{"compound": "AlB3N4", "space_group": "Pmm2", "method": "PBE+D3(BJ)", "lattice constant a [Å]": 2.640, "lattice constant b [Å]": 6.383, "lattice constant c [Å]": 4.706, "density [g/cm³]": 2.417, "mean distance to the nearest neighbour [Å]": 1.500, "shortest distance from B to its first shell of neighbours [Å]": 1.367}
{"compound": "Tb-Mo-Fe compound TbMoFe11", "space_group": "Imm2", "method": "PBE", "lattice constant a [Å]": 4.694, "lattice constant b [Å]": 8.432, "lattice constant c [Å]": 8.519}
{"compound": "tin silicide (SnSi9)", "space_group": "I-4", "method": "PBE", "lattice constant a [Å]": 8.812, "lattice constant c [Å]": 5.582, "density [g/cm³]": 2.846, "mean distance to the nearest neighbour [Å]": 2.391}
{"compound": "Y-Ga compound YGa2", "space_group": "P6/mmm", "method": "PBEsol", "lattice constant a [Å]": 4.161, "lattice constant c [Å]": 4.045, "density [g/cm³]": 6.252, "mean distance to the nearest neighbour [Å]": 2.648, "experiment": "a = 4.211, c = 4.112 Å (diffraction)"}
{"compound": "tantalum niobium nitride (TaNbN2)", "space_group": "P3m1", "method": "PBE", "lattice constant a [Å]": 3.169, "lattice constant c [Å]": 12.13, "density [g/cm³]": 9.506, "mean distance to the nearest neighbour [Å]": 1.982}
{"compound": "CuBr2", "space_group": "C2/m", "system": "-0.8% biaxial strain in the (001) plane", "method": "r2SCAN+D3(BJ)", "lattice constant a [Å]": 7.120, "lattice constant b [Å]": 3.432, "lattice constant c [Å]": 6.838, "density [g/cm³]": 5.077, "mean distance to the nearest neighbour [Å]": 2.405, "shortest distance from Br to its first shell of neighbours [Å]": 2.405, "experiment": "CuBr2 (C2/m): a = 7.21, b = 3.47, c = 7.05 Å (on the paper's own axes); unstrained CuBr2 (C2/m): density 4.72 g/cm³ (298 K)"}
{"compound": "scandium aluminum nitride (Sc3Al2N5)", "space_group": "C2/m", "method": "PBE", "lattice constant a [Å]": 9.627, "lattice constant b [Å]": 4.415, "lattice constant c [Å]": 6.791, "density [g/cm³]": 4.136, "mean distance to the nearest neighbour [Å]": 2.090, "β of the conventional cell [°]": 133.9}
{"compound": "lithium strontium tantalum selenide (Li2SrTa2Se7)", "space_group": "I4/mmm", "method": "PBEsol", "lattice constant a [Å]": 5.115, "lattice constant c [Å]": 20.57, "density [g/cm³]": 6.270, "mean distance to the nearest neighbour [Å]": 2.597}
{"compound": "BN", "space_group": "Fmm2", "system": "ε_biax = -1.5% in the (010) plane", "method": "rev-vdW-DF2", "lattice constant a [Å]": 2.475, "lattice constant b [Å]": 6.548, "lattice constant c [Å]": 4.279, "density [g/cm³]": 2.377, "mean distance to the nearest neighbour [Å]": 1.427, "shortest distance from N to its first shell of neighbours [Å]": 1.427, "experiment": "unstrained BN (zincblende, F-43m): density 3.45 g/cm³ (experimental, not X-ray)"}
{"compound": "HfZrW2N4O4", "space_group": "Cm", "method": "PBEsol", "lattice constant a [Å]": 13.12, "lattice constant b [Å]": 3.896, "lattice constant c [Å]": 6.757, "density [g/cm³]": 7.618, "mean distance to the nearest neighbour [Å]": 1.936, "β of the conventional cell [°]": 107.1}
{"compound": "titanium nickel germanide (TiNiGe)", "space_group": "Pnma", "method": "PBEsol", "lattice constant a [Å]": 6.171, "lattice constant b [Å]": 3.706, "lattice constant c [Å]": 7.071, "density [g/cm³]": 7.361, "mean distance to the nearest neighbour [Å]": 2.423, "shortest distance from Ni to its first shell of neighbours [Å]": 2.341, "experiment": "a = 6.244, b = 3.747, c = 7.147 Å (powder, experimental cell quoted from ICSD 53862, on the paper's own axes), density 7.11 g/cm³ (NiTiSi type, 293 K, X-ray density, X-ray diffraction)"}
{"compound": "cobalt nickel boride (CoNi3B2)", "space_group": "Fmm2", "system": "-2% [001] uniaxial strain", "method": "PBEsol", "lattice constant a [Å]": 4.210, "lattice constant b [Å]": 6.996, "lattice constant c [Å]": 6.826, "density [g/cm³]": 8.479, "mean distance to the nearest neighbour [Å]": 2.090, "shortest distance from Co to its first shell of neighbours [Å]": 2.108}
{"compound": "ZrSiO4", "space_group": "Cmmm", "system": "at 3 GPa", "method": "PBEsol", "lattice constant a [Å]": 6.349, "lattice constant b [Å]": 6.519, "lattice constant c [Å]": 2.949, "density [g/cm³]": 4.988, "mean distance to the nearest neighbour [Å]": 1.849, "experiment": "ZrSiO4 (zircon, I41/amd) at ambient pressure: density 4.7 g/cm³ (mineral)"}
{"compound": "GaAlSb2", "space_group": "P3m1", "system": "+0.5% uniaxial strain along [1-100]", "method": "LDA", "lattice constant a [Å]": 4.309, "lattice constant c [Å]": 7.078, "density [g/cm³]": 4.980, "mean distance to the nearest neighbour [Å]": 2.635, "shortest distance from Al to its first shell of neighbours [Å]": 2.640, "longest distance from Al to its first shell of neighbours [Å]": 2.665}
{"compound": "MoTe2", "space_group": "P21/m", "system": "+0.5% uniaxial strain along [010]", "method": "r2SCAN+D3(BJ)", "lattice constant a [Å]": 6.320, "lattice constant b [Å]": 3.512, "lattice constant c [Å]": 13.92, "density [g/cm³]": 7.561, "mean distance to the nearest neighbour [Å]": 2.735, "shortest distance from Te to its first shell of neighbours [Å]": 2.698, "experiment": "MoTe2 (1T' monoclinic, P21/m): a = 6.339, b = 3.466, c = 13.844 Å (X-ray diffraction, on the paper's own axes); unstrained MoTe2 (β, monoclinic, P21/m): density 7.67 g/cm³"}
{"compound": "sodium lanthanum titanium oxide (NaLaTi2O6)", "space_group": "Amm2", "system": "ε_biax = +1.2% in the (010) plane", "method": "PBEsol", "lattice constant a [Å]": 7.886, "lattice constant b [Å]": 5.397, "lattice constant c [Å]": 5.511, "density [g/cm³]": 5.006, "mean distance to the nearest neighbour [Å]": 2.079, "shortest distance from Na to its first shell of neighbours [Å]": 2.699}
{"compound": "beryllium cobalt iron oxide (Be3CoFe8O16)", "space_group": "P-4m2", "method": "PBE+U", "lattice constant a [Å]": 5.815, "lattice constant c [Å]": 8.237}
{"compound": "In3Al3AsSb5", "space_group": "Pm", "method": "PBEsol", "lattice constant a [Å]": 7.671, "lattice constant b [Å]": 4.425, "lattice constant c [Å]": 10.84, "density [g/cm³]": 5.005, "mean distance to the nearest neighbour [Å]": 2.656, "β of the conventional cell [°]": 90.12}
{"compound": "cobalt nickel titanium arsenide (CoNi2Ti2As4)", "space_group": "Cmce", "method": "PBE", "lattice constant a [Å]": 5.789, "lattice constant b [Å]": 13.00, "lattice constant c [Å]": 6.930}
{"compound": "LiTaO3", "space_group": "Cmcm", "method": "PBEsol", "lattice constant a [Å]": 6.589, "lattice constant b [Å]": 7.528, "lattice constant c [Å]": 5.635, "density [g/cm³]": 5.606, "mean distance to the nearest neighbour [Å]": 1.903, "shortest distance from Ta to another atom [Å]": 1.795, "experiment": "LiTaO3 (trigonal, R3c): density 7.45 g/cm³ (single crystal, 298 K)"}
{"compound": "Ag-Cu-Sn compound Ag2CuSn", "space_group": "P3m1", "system": "under an applied pressure of 2 GPa", "method": "r2SCAN", "lattice constant a [Å]": 3.046, "lattice constant c [Å]": 26.56, "density [g/cm³]": 9.291, "mean distance to the nearest neighbour [Å]": 2.730, "shortest distance from Sn to its first shell of neighbours [Å]": 2.727, "longest distance from Sn to its first shell of neighbours [Å]": 3.071}
{"compound": "GeSi3O8", "space_group": "C2", "system": "ε_biax = +2% in the (001) plane", "method": "r2SCAN", "lattice constant a [Å]": 7.209, "lattice constant b [Å]": 7.200, "lattice constant c [Å]": 6.956, "density [g/cm³]": 2.620, "mean distance to the nearest neighbour [Å]": 1.626, "shortest distance from Ge to its first shell of neighbours [Å]": 1.737}
{"compound": "hafnium molybdenum silicide (HfMoSi)", "space_group": "Pnma", "system": "ε_biax = +1.5% in the (001) plane", "method": "PBEsol", "lattice constant a [Å]": 7.005, "lattice constant b [Å]": 3.507, "lattice constant c [Å]": 8.059, "density [g/cm³]": 10.15, "mean distance to the nearest neighbour [Å]": 2.584, "shortest distance from Si to its first shell of neighbours [Å]": 2.506}
{"compound": "HfNb5CN5", "space_group": "P3m1", "system": "under an applied pressure of 4 GPa", "method": "r2SCAN", "lattice constant a [Å]": 3.135, "lattice constant c [Å]": 15.29, "density [g/cm³]": 9.252, "mean distance to the nearest neighbour [Å]": 2.190, "shortest distance from Hf to its first shell of neighbours [Å]": 2.187, "longest distance from Hf to its first shell of neighbours [Å]": 2.216}
{"compound": "scandium copper indium oxide (ScCu2InO4)", "space_group": "C2/m", "system": "ε_biax = +3% in the (010) plane", "method": "r2SCAN", "lattice constant a [Å]": 12.01, "lattice constant b [Å]": 3.189, "lattice constant c [Å]": 5.848, "density [g/cm³]": 5.276, "mean distance to the nearest neighbour [Å]": 1.945, "shortest distance from In to its first shell of neighbours [Å]": 2.187}
{"compound": "ilmenite-type MnSnO3", "system": "under an applied pressure of 6 GPa", "method": "PBEsol", "lattice constant a [Å]": 5.317, "lattice constant c [Å]": 14.13, "density [g/cm³]": 6.380, "mean distance to the nearest neighbour [Å]": 2.041, "shortest distance from Mn to its first shell of neighbours [Å]": 2.073, "longest distance from Mn to its first shell of neighbours [Å]": 2.276, "experiment": "MnSnO3 (R-3) at ambient pressure: a = 5.359, c = 14.505 Å (diffraction)"}
{"compound": "lanthanum chromium gallium germanide (La4CrGa6Ge6)", "space_group": "Im-3m", "method": "PBE", "lattice constant a [Å]": 8.925}
{"compound": "Fe-Cu-Zn-Al compound FeCuZnAl", "space_group": "P4mm", "system": "under an applied pressure of 8 GPa", "method": "PBE", "lattice constant a [Å]": 2.671, "lattice constant c [Å]": 6.862, "density [g/cm³]": 7.181, "mean distance to the nearest neighbour [Å]": 2.541, "mean distance from the Fe site to its 12 nearest neighbours [Å]": 2.585}
{"compound": "Hf2CN", "space_group": "R-3m", "system": "+0.75% [0001] uniaxial strain", "method": "PBEsol", "lattice constant a [Å]": 3.217, "lattice constant c [Å]": 31.71, "density [g/cm³]": 13.42, "mean distance to the nearest neighbour [Å]": 2.257, "shortest distance from N to its first shell of neighbours [Å]": 2.251, "longest distance from N to its first shell of neighbours [Å]": 2.315}
{"compound": "Ta3Nb3Ru2C4", "space_group": "P-3m1", "method": "PBE", "lattice constant a [Å]": 3.127, "lattice constant c [Å]": 18.59, "density [g/cm³]": 11.31, "mean distance to the nearest neighbour [Å]": 2.280, "shortest distance from Ru to its first shell of neighbours [Å]": 2.750, "longest distance from Ru to its first shell of neighbours [Å]": 3.127}
{"compound": "tungsten molybdenum sulfide (WMo3S8)", "space_group": "Imm2", "method": "PBE+D3(BJ)", "lattice constant a [Å]": 3.150, "lattice constant b [Å]": 24.16, "lattice constant c [Å]": 5.456, "density [g/cm³]": 5.824, "mean distance to the nearest neighbour [Å]": 2.400, "shortest distance from S to its first shell of neighbours [Å]": 2.399}
{"compound": "rhombohedral B4C", "space_group": "R-3m", "method": "LDA", "lattice constant a [Å]": 5.573, "lattice constant c [Å]": 11.96, "density [g/cm³]": 2.567, "mean distance to the nearest neighbour [Å]": 1.601, "experiment": "a = 5.6, c = 12.12 Å (rhombohedral boron carbide, hexagonal axes, X-ray diffraction), density 2.5 g/cm³ (rhombohedral)"}